DFT results

Formula & Space group & Case & Method & G [GPa] & E-modulus [GPa] & expt. \\
\hline
In6Se3S2 & R-3m & - & r²SCAN+rVV10 & 18 & 48 & - \\
cubic BaNbO3 & - & - & PBEsol & 98 & 251 & - \\
Cs6Ge2O7 & No. 14 & - & r2SCAN & 15 & 38 & - \\
TbTiP & No. 129 & - & r2SCAN & 67 & 167 & - \\
NiPdGa & Pnma & - & r²SCAN+rVV10 & 52 & 142 & - \\
4H-barium manganite & No. 194 & - & r2SCAN & 83 & 207 & - \\
Ti2PbC & No. 194 & - & r2SCAN & 81 & 200 & - \\
GdAl2Si2 & No. 164 & - & r2SCAN & 44 & 113 & - \\
AuGa2 & Fm-3m & - & r2SCAN & 19 & 53 & - \\
Ba4As4Se11 & No. 58 & - & r²SCAN+rVV10 & 11 & 30 & - \\
Ba3Bi4O12 & No. 229 & - & r²SCAN+rVV10 & 76 & 190 & - \\
Na2GeTeO6 & No. 146 & - & r2SCAN & 49 & 126 & - \\
La4Al2O9 & No. 14 & - & r²SCAN+rVV10 & 56 & 145 & - \\
Y3Co4 & Immm & - & r2SCAN & 38 & 98 & - \\
Zn4B6O13 & No. 217 & - & r2SCAN & 95 & 247 & - \\
Zr3AlO & No. 221 & - & r²SCAN+rVV10 & 7 & 21 & - \\
ZnMnSnO4 & No. 91 & - & r²SCAN+U & 62 & 165 & - \\
KCuTe2 & No. 129 & - & r²SCAN+rVV10 & 14 & 36 & - \\
Hf3CN2 & No. 71 & - & r2SCAN & 191 & 463 & - \\
BiAsSe & No. 62 & - & r²SCAN+rVV10 & 25 & 61 & - \\
Sc8RuCu2 & No. 12 & - & r2SCAN & 37 & 97 & - \\
Cu24Al7Bi & No. 44 & - & r2SCAN & 51 & 136 & - \\
CsBi2CuS4 & No. 36 & - & r²SCAN+rVV10 & 20 & 49 & - \\
Ba2Mg5Pb3 & No. 115 & - & r2SCAN & 22 & 53 & - \\
Mg5AgGa2 & No. 55 & - & r2SCAN & 19 & 51 & - \\
ZrW2 & Fd-3m & - & r2SCAN & 93 & 245 & - \\
epsilon-FeSi & P213 & no spin & r2SCAN & 168 & 410 & FeSi (P213): shear modulus = 116.5 GPa (ultrasonic interferometry with synchrotron X-rays), Young's modulus = 310 GPa \\
W3Si4 & I4/mmm & - & LDA & 191 & 459 & - \\
K4IrO5 & No. 79 & - & r2SCAN & 17 & 43 & - \\
Y2Pd5Zn5 & No. 47 & - & r2SCAN & 45 & 121 & - \\
half-Heusler HfRuSb & - & - & r2SCAN & 52 & 141 & - \\
wulfenite (PbMoO4) & I41/a & - & r2SCAN & 26 & 70 & shear modulus = 24 GPa, Young's modulus = 66 GPa \\